First-principles data

With PBEsol, we obtain for MnP-type PdGe [Pnma] a mass per unit volume of 9.386 g/cm3, a mean NN distance of 2.483 angstrom, a lattice parameter along the a axis of 5.709 angstrom, a unit cell dimension b of 3.581 angstrom, a c-axis lattice parameter of 6.198 angstrom and a mean distance d_avg of the 10 nearest atoms from the Pd site of 2.720 angstrom. As measured, PdGe (Pnma) has a = 5.782, b = 3.481, c = 6.259 Å (diffraction, on the paper's own axes).

Calculations on Se [P3121] (ε_biax = +2% in the (0001) plane) with r²SCAN+D3(BJ) yield an average volume per atom of 28 Å3/atom. Measurements on unstrained Se (P3121) find a volume of 26.10 Å³/atom (diffraction).

Calculations on SnGe5N8 [Pm] with LDA (remark: doubtful: it includes the strain energy of another functional's geometry) yield a formation energy from the elements of -0.2 eV atom⁻¹.

Calculations on CsRb2Fe3F9 [P63/mmc] with PBE+U yield a formation energy from the elements of -2.8 eV atom⁻¹.